Calculated properties

orthorhombic SmV₂O₉I (Pbcm, #57) by r2SCAN meta-GGA -> bulk modulus 89 GPa
tetragonal Zr₃Se (zirconium selenide) (P4₂/n, #86) by r²SCAN+D4 -> bulk modulus 123 GPa
ScGa3N4 (Cm) by r2SCAN meta-GGA -> bulk modulus 178 GPa
rhombohedral LiMgH₃ (lithium magnesium hydride) (R3c, #161) by r2SCAN meta-GGA -> bulk modulus 41 GPa
monoclinic WTeSe (C2/m, #12) by r²SCAN+rVV10 -> bulk modulus 45 GPa
cubic MgHfF₆ (magnesium hafnium fluoride) (Fm-3m, #225) by r2SCAN meta-GGA -> bulk modulus 83 GPa
Ba3Pd2Hg3 (Cmcm) by r2SCAN meta-GGA -> bulk modulus 37 GPa
Ca2Ni3O8 (C2/m) by r²SCAN+rVV10 -> bulk modulus 151 GPa
hexagonal Y₂Ge (yttrium germanide) (P-62m, #189) by r2SCAN meta-GGA -> bulk modulus 69 GPa
ε-FeSi by r2SCAN meta-GGA -> bulk modulus 197 GPa; vs experiment: bulk modulus = 168.9 GPa (ultrasonic interferometry with synchrotron X-rays)
tetragonal Ca-Er-Pd compound Ca₃ErPd₄ (P4/mmm, #123) by r2SCAN meta-GGA -> bulk modulus 66 GPa
α-Mg₂GeO₄ by r²SCAN+rVV10 -> bulk modulus 127 GPa; vs experiment: bulk modulus = 124.6 GPa (powder, synchrotron XRD in a diamond-anvil cell)
cubic Y₄Ge₃ (yttrium germanide) (I-43d, #220) by GGA-PBEsol -> bulk modulus 73 GPa
AgMg2InTe4 (I-42m) by r2SCAN meta-GGA -> bulk modulus 39 GPa
Ag2MgSiO4 (I-4) by r²SCAN+rVV10 -> bulk modulus 117 GPa
HfPtGe (Pnma) by GGA-PBEsol -> bulk modulus 194 GPa
monoclinic VSiO₃ (C2/c, #15) by r²SCAN+U -> bulk modulus 148 GPa
monoclinic TeSO₄ (Cc, #9) by r²SCAN+rVV10 -> bulk modulus 32 GPa
hexagonal ScInO₃ (scandium indium oxide) (P6₃cm, #185) by r2SCAN meta-GGA -> bulk modulus 172 GPa
monoclinic Li₂Zn₃F₈ (lithium zinc fluoride) (C2/m, #12) by r2SCAN meta-GGA -> bulk modulus 61 GPa
orthorhombic Sr-Ga compound Sr₂Ga (Pnma, #62) by GGA-PBEsol -> bulk modulus 23 GPa
Ag2CdSiSe3S (Cm) by r²SCAN+rVV10 -> bulk modulus 55 GPa
rhombohedral InZnAsS (R3m, #160) by r2SCAN meta-GGA -> bulk modulus 62 GPa
cubic CaCu₃O₄ (calcium copper oxide) (Pm-3n, #223) by r²SCAN+U -> bulk modulus 166 GPa